{"formula": "Rb2AgVSe4", "sg": "Fddd", "experimental value": "volume = 30.71 Å³/atom (diffraction)", "xc": "r2SCAN+rVV10", "volume per atom [A^3/atom]": 30.1}
{"formula": "CrNa2F4", "sg": "P21/c, no. 14", "xc": "r2SCAN+U", "remark": "the magnetic order is undecided", "site magnetic moment (max.) [μB]": 3.09, "magnetization [T]": 0.53, "energy advantage of parallel spin alignment over the best alternative arrangement [meV per magnetic atom]": 1}
{"formula": "Fe3NaO2N2", "sg": "R-3m, no. 166", "xc": "r²SCAN", "remark": "the magnetic order is undecided", "magnetic moment [Bohr magnetons per atom]": 0.00}
{"formula": "AuCaSb", "sg": "P63mc, no. 186", "xc": "GGA-PBEsol", "magnetic moment [Bohr magnetons per atom]": 0.00}
{"formula": "OsNaO3", "sg": "R-3c, no. 167", "xc": "r²SCAN", "density ρ [g/cm3]": 7.95, "energy above the lowest-energy combination of other phases [meV per atom]": 14, "E_coh per atom [eV atom⁻¹]": 4.98}
{"formula": "Sc2NiIr5B2", "sg": "P4/mbm", "case": "no spin", "xc": "r²SCAN", "density ρ [g/cm3]": 14.41, "E_coh per atom [eV atom⁻¹]": 6.81, "density of states at the Fermi level [per eV per atom]": 0.58}
{"formula": "Be4Pd3Co", "sg": "P4/mmm, no. 123", "xc": "r²SCAN", "density ρ [g/cm3]": 8.25, "energy above the lowest-energy combination of other phases [meV per atom]": -5, "E_coh per atom [eV atom⁻¹]": 4.53, "density of states at the Fermi level [per eV per atom]": 0.14}
{"formula": "SrCeN2", "sg": "R-3m", "xc": "HSE", "theoretical band gap [eV]": 0.85}
{"formula": "BiRbClF6", "sg": "Cm, no. 8", "case": "start: HSE06", "xc": "G0W0@HSE06", "min. Eg^dir (G0W0, HSE06 start) [eV]": 6.31, "difference between the lowest direct and fundamental band gaps (E_dir − Eg) from G₀W₀ on top of HSE06 [eV]": 0.00}
{"formula": "NbZrN3", "sg": "R3c, no. 161", "xc": "r²SCAN", "density ρ [g/cm3]": 6.14, "E_coh per atom [eV atom⁻¹]": 6.67}
{"formula": "CrNaK2Cl6", "sg": "Fm-3m, no. 225", "xc": "r2SCAN+U+rVV10", "volume per atom [A^3/atom]": 24.8}
{"formula": "Cd3AuPt2", "sg": "P4/mmm, no. 123", "xc": "r²SCAN", "ΔHf [eV atom⁻¹]": -0.33}
{"formula": "AlTlF4", "sg": "Cmc21, no. 36", "xc": "HSE", "theoretical band gap [eV]": 4.88}
{"formula": "InZrRu2", "sg": "Fm-3m, no. 225", "xc": "r²SCAN", "magnetic moment [Bohr magnetons per atom]": 0.00}
{"formula": "Li3EuBi2", "sg": "P-3m1", "xc": "r²SCAN", "site magnetic moment (max.) [μB]": 6.77, "magnetization [T]": 0.00, "absolute value of the spin polarization at EF [%]": 0.0, "energy advantage of parallel spin alignment over the best alternative arrangement [meV per magnetic atom]": -12}
{"formula": "Cs3TeO3I", "sg": "R3m, no. 160", "xc": "r²SCAN", "volume per atom [A^3/atom]": 34.5}